vdW-DF-cx gives Magnéli phase W₁₀O₂₉ a lattice parameter a of 12.095 Å, a cell length b of 3.791 Å, a lattice constant c of 23.704 Å and a unit cell parameter beta of 94.46 deg. In experiments on it, a = 12.08, b = 3.782, c = 23.62 Å (polycrystal, powder X-ray diffraction, on the paper's own axes).

PBE0 gives rock salt LaSe a lattice parameter a of 6.076 Å. Experiment gives LaSe (Fm-3m) a = 6.066 Å (NaCl type).

BLYP predicts that CsCl-type CsI has a lattice parameter a of 4.822 Å. As measured, it has a = 4.568 Å (CsCl structure, 299 K).

HSE06+D3 gives ZrSi2 (Cmcm) a formation energy per atom of -0.83 eV atom⁻¹. As measured, it has a formation enthalpy of -0.522 eV/atom (C49, 298 K).

G₀W₀@r²SCAN, plus r²SCAN's shift by spin-orbit coupling gives cubic perovskite CsCaCl₃ (Pm-3m) (structure relaxed with r2SCAN+rVV10) a calculated Eg (direct) of 8.70 eV.

HISS gives Pb₂Nb₂O₃(SeO₃)₄ (C2/c) (at the r²SCAN equilibrium geometry) a calculated band gap of 4.35 eV. In the lab, Pb2Nb2O3(SeO3)4 (monoclinic) shows a band gap of 3.15 eV.

PBE+D3 predicts that alpha-USi₂ (remark: in its own antiferromagnetic order) has a magnetic moment per atom of 0.00 μ_B/atom.

optB86b-vdW predicts that LiI (Fm-3m) has an effective isotropic shear modulus μ of 14.9 GPa, an effective isotropic Young modulus Y of 36.5 GPa, an isotropic transverse contraction ratio of 0.224, a c11 of 40.7 GPa, a c12 of 12.7 GPa and a c13 of 12.7 GPa. In experiments on it, the shear modulus is 10.89 GPa (NaCl structure, polycrystal, 298 K, Voigt-Reuss-Hill average of single-crystal constants, from single-crystal elastic constants), the Young's modulus is 27.45 GPa (NaCl structure, polycrystal, 298 K, Voigt-Reuss-Hill average of single-crystal constants, from single-crystal elastic constants), the Poisson's ratio is 0.261 (rock salt, single crystal, 295 K, Hill average of single-crystal constants, ultrasonic pulse), the C11 is 28.5 GPa (NaCl type, 298 K, adiabatic) and the C12 is 14 GPa (NaCl type, 298 K, adiabatic).

r²SCAN-L predicts that beta-Ga₂Se₃ has a volume of 25.4 Å3/atom. In experiments on it, the volume is 24.56 Å³/atom (diffraction).

revPBE+D3 predicts that 1:2 ordered perovskite Ba₃MgTa₂O₉ has a high-frequency dielectric constant of 4.55.

rVV10 predicts that α-Ti₃SiC₂ has a formation energy per atom of -0.77 eV atom⁻¹.

HSE06 hybrid DFT gives Ba₂V₄Te₃O₁₈ (C2/c) a calculated band gap of 4.31 eV.

optB88-vdW predicts that alpha-MnAs has a lattice parameter a of 3.661 Å and a lattice constant c of 5.510 Å. In experiments on it, a = 3.71, c = 5.69 Å (NiAs type).

r2SCAN meta-GGA predicts that C14 TiCr2 (P63/mmc) has a volume of 13.3 Å3/atom. In experiments on TiCr2 (P63/mmc), the volume is 14.05 Å³/atom (diffraction).

BLYP predicts that L12 UAl₃ has a lattice parameter a of 4.349 Å. In the lab, it shows a = 4.28 Å (L1_2 (AuCu3 type)).

DFT (PBEsol) gives α-La a bulk modulus B0 of 27 GPa. In experiments on it, the bulk modulus is 24.3 GPa (300 K).

optB88-vdW predicts that tetragonal TbPO₄ has a volume of 12.2 Å3/atom. As measured, it has a volume of 12.18 Å³/atom (diffraction).

r²SCANh gives HgCl (I4/mmm) (remark: the highest polar mode's) a transverse optical phonon frequency at the Γ point of 238 cm⁻¹.

HSEsol gives pyrite-type PtSb2 (Pa-3) a calculated band gap of 0.12 eV. In experiments on it, the band gap is 0.1 eV.

revPBE+D3 predicts that cubic FeS₂ has a lattice parameter a of 5.321 Å. In experiments on FeS2 (Pa-3), a = 5.4 Å (pyrite, natural mineral, XRD Rietveld).

BEEF-vdW gives Sc2Co (I4/mcm) a Sc spin magnetic moment ms of 0.00 μ_B and a Co spin magnetic moment ms of 0.00 μ_B.

r²SCAN+rVV10 predicts that La₃Se₄ (I-43d) has a lattice parameter a of 9.057 Å. In experiments on it, a = 9.048 Å (Th3P4 type).

r2SCAN meta-GGA predicts that GdPt (Pnma) has a volume of 22.6 Å3/atom. As measured, GdPt (Pnma) has a volume of 22.25 Å³/atom (diffraction).

r2SCAN meta-GGA gives Tl2SnS3 (C2/m) a volume of 28.2 Å3/atom. In experiments on it, the volume is 27.15 Å³/atom (diffraction).